| Crystal | Space group | Case | Method | Remark | Cell volume per atom [Å3/atom] | measured |
|---|---|---|---|---|---|---|
| Li2MgSiSe3S | #1 | - | PBEsol | - | 22.5 | - |
| L12 Pd3Sn | - | (001)-plane biaxial strain: +2.4% | AM05 | - | 15.9 | unstrained Pd3Sn (Pm-3m): volume = 15.61 Å³/atom (diffraction) |
| MgCuZnCdSe4 | #82 | at p = 6 GPa | r2SCAN | - | 22.4 | - |
| ordered In0.4Al0.6N | #160 | (0001)-plane biaxial strain: +1% | SevenNet-0+D3(BJ) (machine-learned potential) | - | 12.7 | - |
| TaRh2Cu | P4/mmm | - | optB88-vdW | - | 14.4 | - |
| KCdP | #129 | - | r2SCAN | - | 25.8 | - |
| Zr2VC2N | #164 | - | OFR2 | - | 11.2 | - |
| TaIrSi | #216 | - | rSCAN | - | 17.3 | TaIrSi (Pnma): volume = 14.64 Å³/atom (diffraction) |
| ZrTaFe2 | P4/mmm | - | r2SCAN | - | 15.3 | - |
| AgIn2PSe2 | #119 | (001)-plane biaxial strain: -1% | PET-MAD-S 1.6 (machine-learned potential) | - | 27.0 | - |
| MgSc2Zn | Fm-3m | - | HSE06 | - | 20.8 | - |
| CsIrS2 | #164 | - | r2SCAN | - | 22.8 | - |
| PtTe2 | P-3m1 | -2.4% biaxial strain in the (0001) plane | PBEsol | doubtful: it relaxed to a cell whose proportions differ from the given one's by over 8% | 23.8 | unstrained PtTe2 (P-3m1): volume = 24.43 Å³/atom (diffraction) |
| Ni9InSb2 | #164 | - | BEEF-vdW | - | 13.2 | - |
| Hf2Mn3Ga | #166 | (0001)-plane biaxial strain: -0.5% | HSE06 | - | 14.4 | - |
| NiPdZn2As2 | #115 | [100] axis strained uniaxially by -0.75% | r2SCAN | - | 16.1 | - |
| Ca3Cd2Cu2As4 | P-3m1 | -0.75% biaxial strain in the (11-20) plane | HSE06 | - | 21.7 | - |
| In2Al2N3As | Pm | -3% biaxial strain in the (001) plane | r²SCAN+SOC | - | 14.8 | - |
| Ir2CuAgAl4 | #21 | - | PBEsol | - | 13.8 | - |
| HfSeS4 | P-1 | - | vdW-DF3-opt2 | - | 21.7 | - |
| xenon difluoride (XeF2) | #139 | at p = 2 GPa | r²SCAN+D3(BJ) | - | 18.9 | - |
| LaAuZnSb2 | P3m1 | - | SCAN+rVV10 | - | 26.9 | - |
| Be2Hg4TeSe5 | #8 | (001)-plane biaxial strain: -1.5% | r2SCAN | - | 25.0 | - |
| cesium potassium antimonide (CsK2Sb) | #225 | (001)-plane biaxial strain: -3% | PBEsol | - | 37.7 | - |